Cu<sub>4</sub>AlInS<sub>6</sub> (space group Cm, monoclinic) by CHGNet 0.3.0 (machine-learned potential) → volume 19 Å³/atom
BaZnPbGa<sub>2</sub> (space group Imm2, orthorhombic) by DFT-r2SCAN → volume 25 Å³/atom
VGa (space group Cmcm, orthorhombic) by DFT-PBEsol → volume 14 Å³/atom
stannite-type Cu<sub>2</sub>ZnSiTe<sub>4</sub>, -1.5% equibiaxial strain in (110) by DFT-PBEsol → volume 25 Å³/atom
orthorhombic inverse perovskite Ca<sub>3</sub>SiO (space group Pnma, orthorhombic), +0.5% equibiaxial strain in (010) by DFT-PBEsol → volume 20 Å³/atom [experiment: unstrained Ca3SiO (Pnma): volume 20.98 Å³/atom (diffraction)]
erbium oxide fluoride (space group Cmme, orthorhombic) by DFT-PBEsol → volume 11 Å³/atom
InGa<sub>3</sub>NSb<sub>3</sub> (space group P3m1, trigonal) by r2SCAN-L → volume 26 Å³/atom
InAl2BP4 (space group Imm2) by DFT-PBEsol → volume 19 Å³/atom
U2BiN2 (space group I4/mmm), +0.8% biaxial strain in the (001) plane by MACE-MPA-0 (machine-learned potential) → volume 19 Å³/atom [experiment: unstrained U2BiN2 (I4/mmm): volume 19.37 Å³/atom (diffraction)]
Pb<sub>3</sub>Cd<sub>2</sub>Se<sub>5</sub> (space group R-3m, rhombohedral) by DFT-r2SCAN → volume 27 Å³/atom
tetragonal SrC2 (space group I4/mmm) by DFT-PBEsol → volume 19 Å³/atom [experiment: volume 19.09 Å³/atom (diffraction)]
SrMgTi<sub>2</sub>N<sub>4</sub> (space group P4mm, tetragonal) by DFT-r2SCAN → volume 14 Å³/atom
LuCuBi<sub>2</sub> (space group P4/nmm, tetragonal) by DFT-r2SCAN → volume 24 Å³/atom
YIrH6 (space group R-3m) by PET-OMat-S (machine-learned potential) → volume 8 Å³/atom
Mg2YAsO6 (space group R3) by DFT-r2SCAN → volume 11 Å³/atom
Nb<sub>7</sub>Ir (space group R-3m, rhombohedral) by GFN1-xTB (tight binding) → volume 18 Å³/atom
Ta<sub>2</sub>MoS<sub>4</sub>Se<sub>2</sub> (space group P-6m2, hexagonal), -3% equibiaxial strain in (0001) by rev-vdW-DF2 → volume 19 Å³/atom
Cr<sub>4</sub>BC (space group I422, tetragonal), -0.8% equibiaxial strain in (001) by MACE-MPA-0 (machine-learned potential) → volume 9 Å³/atom
SnGeSeTe (space group Pmmm, orthorhombic), P = 2 GPa by PET-MAD-S 1.6 (machine-learned potential) → volume 26 Å³/atom
BAl<sub>2</sub>P<sub>2</sub>As (space group P3m1, trigonal) by DFT-PBEsol → volume 18 Å³/atom
Na<sub>2</sub>AgBiS<sub>4</sub> (space group P-42c, tetragonal), ordered, space group P-4, 67% unlike pairs by DFT-PBEsol → volume 27 Å³/atom
carbon dioxide (space group P4<sub>2</sub>/mnm, tetragonal), initialized in the P42/mnm phase by r2SCAN+D3(BJ) (remark: doubtful: two programs disagree under rVV10) → volume 14 Å³/atom [experiment: CO2 (Pa-3): volume 14.82 Å³/atom (150 K, diffraction)]
NbW<sub>2</sub>Mo<sub>3</sub>Co<sub>7</sub> (space group R3m, rhombohedral) by PET-OMat-S (machine-learned potential) → volume 13 Å³/atom
Au<sub>3</sub>Cu (space group I4/mmm, tetragonal) by DFT-PBEsol → volume 16 Å³/atom [experiment: Au3Cu (Pm-3m): volume 17.07 Å³/atom (diffraction)]